At the MACE-MPA-0 (machine-learned potential) level, Al2MnB6 [R-3m] shows a volume of 8 Å³/atom. At the SevenNet-l3i5 (machine-learned potential) level, Zn2KRbF6 [Fm-3m] shows a volume of 14 Å³/atom. At the PET-MAD-S 1.6 (machine-learned potential) level, HfN [P63/mmc] shows a volume of 11 Å³/atom. Measurements on HfN (Fm-3m) find a volume of 11.53 Å³/atom (diffraction). At the DFT (PBEsol) level, TaRuBa2O6 [P4/mmm] shows a volume of 13 Å³/atom.